PET-OMat-S (machine-learned potential) predicts that substitutional silicon on the manganese site in Cu3Au-type MnPt3 (1 of 8 replaced) has a substitution energy E_sub of 0.15 eV.
HSE06 gives TlSbP2S6 [P2_1] a unit cell dimension a of 6.700 Å, a b of 8.044 Å and a cell parameter along the c axis of 9.822 Å. In experiments on it, a = 6.596, b = 7.588, c = 9.669 Å (293 K, powder X-ray diffraction, on the paper's own axes).
SevenNet-l3i5 (machine-learned potential) gives a neutral vacant lithium site in NaLi2LaBi2 [C2/m] (24 atoms per supercell, pure elements as reference) a formation enthalpy of 0.94 eV.
BEEF-vdW predicts that wadsleyite-type Zn2SiO4 (remark: doubtful: it includes the strain energy of another functional's geometry) has a ΔEf of -1.96 eV per atom. Experiment gives Zn2SiO4 (R-3) a formation enthalpy of -1636.7 kJ/mol, or -2.4233 eV/atom (298 K).
PBEsol gives the (110) surface of TiIrCoAl [P4mm] (10.6 Å film) a DOS near EF (about ±0.2 eV) of 0.423 states/eV per atom.
SevenNet-l3i5 (machine-learned potential) gives LaZn3Al [I4mm] a bulk modulus of 60 GPa.
rSCAN gives a (10-10)-oriented surface of CsC8 [P6/mmm] (thickness t = 12.9 Å) a DOS near EF (about ±0.2 eV) of 0.378 states/eV per atom.
r²SCAN+D3(BJ) gives a neutral vacant selenium site in AsSeCl [C2/m] (36 atoms per supercell, pure elements as reference) (remark: doubtful: it includes the strain energy of another functional's geometry) a formation enthalpy of 1.06 eV.